Computed values

Calculations on 3R-silver cobaltite with RPBE yield a mean atomic volume of 11 Å3/atom. With EAM (force field), we obtain for NiAg in P-6m2, no. 187 a mean atomic volume of 15 Å3/atom. With PET-OMAD-S (machine-learned potential), we obtain for CoCuSi4 in R-3m, no. 166 (P = 8 GPa) a mean atomic volume of 13 Å3/atom. With r2SCAN, we obtain for HfSn3O8 in C222, no. 21 (-0.75% (001) biaxial strain) a mean atomic volume of 14 Å3/atom. Calculations on NiCu4 in R-3m (-1.2% uniaxial strain along [0001]) with PET-OMat-S (machine-learned potential) yield a mean atomic volume of 11 Å3/atom. Calculations on LiHS in Pcca with SevenNet-0 (machine-learned potential) yield a mean atomic volume of 16 Å3/atom. Experiment gives LiHS (Ama2) a volume of 15.90 Å³/atom (diffraction). Calculations on Cr3Te4 in C2/m (-3% biaxial strain in the (010) plane) with PBE yield a mean atomic volume of 24 Å3/atom. With PBEsol, we obtain for Co5Pd in Cm, no. 8 (without spin polarization) a mean atomic volume of 11 Å3/atom. Calculations on TaV4Mo in F-43m with PET-OMAD-S (machine-learned potential) yield a mean atomic volume of 14 Å3/atom. With PBEsol, we obtain for manganese(II) telluride (MnTe) in P6_3/mmc, no. 194 (-1% (0001) biaxial strain) a mean atomic volume of 21 Å3/atom. In the lab, unstrained MnTe (Fm-3m) shows a volume of 26.73 Å³/atom (diffraction). With PBE+D3(BJ), we obtain for HfPtS4 in P2/m (-0.8% uniaxial strain along [001]) a mean atomic volume of 20 Å3/atom. Calculations on antifluorite dimagnesium plumbide with PBEsol yield a mean atomic volume of 27 Å3/atom. Experiment gives it a volume of 26.38 Å³/atom (293 K, diffraction). Calculations on CsScBr2Cl in P4/mmm, no. 123 with PET-MAD-S 1.6 (machine-learned potential) yield a mean atomic volume of 30 Å3/atom. Calculations on Be5ZnO6 in Cm, no. 8 (+1% (001) biaxial strain) with PBE yield a mean atomic volume of 8 Å3/atom. Calculations on ZnCdTe2 in P-4m2 with PET-OMat-S (machine-learned potential) yield a mean atomic volume of 33 Å3/atom. Calculations on SnGe4Te5 in I4/mmm with PBE yield a mean atomic volume of 28 Å3/atom. With MS2, we obtain for CdBi2 in I4_122, no. 98 a mean atomic volume of 33 Å3/atom. Calculations on LiIn in Pm-3m, no. 221 with PBE yield a mean atomic volume of 20 Å3/atom. Experimentally, LiIn (Fd-3m) has a volume of 19.53 Å³/atom (diffraction). Calculations on Cu2SnO4 in Pbam, no. 55 with PBEsol yield a mean atomic volume of 11 Å3/atom. Calculations on wurtzite AlP in P63mc with PBEsol yield a mean atomic volume of 20 Å3/atom. With PBE, we obtain for LiZr2NiIn in Cmmm, no. 65 (+0.5% (001) biaxial strain) a mean atomic volume of 19 Å3/atom. Calculations on Zr2TiSnS8 in C2/m, no. 12 (C2/m ordering, 33% unlike pairs) with PET-OMat-S+D3(BJ) (machine-learned potential) yield a mean atomic volume of 22 Å3/atom. Calculations on Ga2AlSb3 in I-4m2, no. 119 with PBEsol yield a mean atomic volume of 29 Å3/atom. With PBEsol, we obtain for zirconium oxide (ZrO2) in Pca2_1, no. 29 a mean atomic volume of 11 Å3/atom. Experimentally, it has a volume of 11.28 Å³/atom (diffraction). With PBEsol, we obtain for InGaO3 in R-3 (-0.5% biaxial strain in the (0001) plane) a mean atomic volume of 11 Å3/atom. As measured, unstrained InGaO3 (P63/mmc) has a volume of 11.42 Å³/atom (diffraction). With PBE, we obtain for Pb2SSe in R3m a mean atomic volume of 39 Å3/atom. Calculations on AuBiSSe in R3m, no. 160 (P = 3 GPa) with vdW-DF-cx yield a mean atomic volume of 28 Å3/atom. With PET-OMat-S (machine-learned potential), we obtain for Li2NbBiO6 in R3 a mean atomic volume of 12 Å3/atom. With PBE+U, we obtain for Sr2Mg2NiF10 in C2/m a mean atomic volume of 13 Å3/atom. Calculations on ordered Cd0.5Hg0.5Se0.5Te0.5 in R3m, no. 160 (P = 2 GPa) with PBE yield a mean atomic volume of 32 Å3/atom. With MACE-MPA-0 (machine-learned potential), we obtain for Na6BiAs in P4/mmm, no. 123 a mean atomic volume of 26 Å3/atom. With PBE, we obtain for α-sodium aluminium hydride (-1.5% (001) biaxial strain) a mean atomic volume of 11 Å3/atom. Experiment gives unstrained NaAlH4 (I41/a) a volume of 11.92 Å³/atom (diffraction).